Calculated properties

1. thortveitite (Sc2Si2O7), -2% biaxial strain parallel to (001): PBEsol electron effective mass m* 1.94 m_e
2. tetragonal PbTiO3 (P4mm), external pressure of 16 GPa: r2SCAN volume per atom 11.4 Å3/atom; vs measured: PbTiO3 (P4mm) at ambient pressure: volume 12.63 Å³/atom (diffraction)
3. SnPb4SSe4 (C2/m): PBEsol avg. NN distance at the Pb site (6 neighbors) 3.026 angstrom
4. CaMn2As2 (P-3m1): revPBE maximum local spin moment 3.582 μB
5. TiNbCu2 (P4mm): r2SCAN E_form -0.01 eV atom⁻¹
6. CoAuNi2Ge4 (Pm): MACE-MPA-0 (machine-learned potential) K_0 112 GPa
7. 3C-SiC (F-43m): LAK Poisson's ratio (Voigt–Reuss–Hill average) 0.137, Vickers hardness H_V from an empirical formula 31.82 GPa, longitudinal sound velocity v_l (polycrystalline) 12.51 km/s, polycrystalline transverse sound velocity 8.117 km/s, Θ_D (elastic) 1214 K; vs measured: Poisson's ratio 0.21 (CVD, 99.9995% pure), Vickers hardness 2500 kgf/mm² (β, pressureless-sintered dense commercial ceramic), longitudinal speed of sound 11.2 km/s (cubic), Debye temperature 1200 K (3C, quoted as acoustic-phonon Debye temperature, approximate); SiC (phase not stated): transverse speed of sound 7.52 km/s (ceramic, 293 K, sintered)
8. SiGe (Cm), +1.5% [100] uniaxial strain: GFN1-xTB (tight binding) volume per atom 24.9 Å3/atom
9. TiNbCSi (R3m): PBE unit-cell parameter a 3.083 angstrom, unit cell dimension c 19.95 angstrom, density 5.489 g cm⁻³, mean NN distance 2.290 angstrom
10. Ti2HfCN2 (I4mm), +2.4% biaxial strain in the (001) plane, other dimensions held: PET-MAD-S 1.6 (machine-learned potential) strain energy E_s 22.85 meV per atom, average of the two in-plane principal stresses (tension taken as positive) 13.45 GPa
11. LaScCr2O6 (R3), external pressure of 5 GPa: HSE06 net magnetic moment μ 0.00 μB/atom
12. V2MnNi (P4/mmm): SevenNet-l3i5 (machine-learned potential) modulus of rigidity (Hill average) 46.60 GPa, VRH Young's modulus 127.8 GPa, c11 250.3 GPa, c12 181.2 GPa, c13 133.4 GPa, c33 167.9 GPa
13. Rb2SrPbBr6 (P21/c), [100] axis strained by -3.6%, remaining dimensions unchanged: PET-OMat-S (machine-learned potential) strain energy E_s 4.675 meV per atom, uniaxial stress (tension positive) -1.055 GPa
14. MgZn2S2Se (P3m1), -3% biaxial strain parallel to (0001): WC computed minimum direct band gap 1.423 eV
15. Ga2TeSe (P-3m1): MACE-MPA-0+D3(BJ) (machine-learned potential) K_0 32 GPa
16. In2Ga2NAs3 (Pm): PBEsol volume per atom 21.8 Å3/atom